Computed values

| crystal | symmetry | case | lab value | functional | cell volume per atom [Å^3/atom] |
|---|---|---|---|---|---|
| InB3N4 | #215 | - | - | PET-OMAD-S (machine-learned potential) | 8.0 |
| MAX-phase Nb2CGa | - | - | - | r2SCAN | 14.5 |
| BeTe | F-43m | +1.6% biaxial strain in the (001) plane | - | PET-MAD-S 1.6 (machine-learned potential) | 23.1 |
| rock salt BaTe | #225 | -2% biaxial strain in the (001) plane | unstrained BaTe (Fm-3m): volume = 42.62 Å³/atom (diffraction) | MACE-MPA-0 (machine-learned potential) | 42.9 |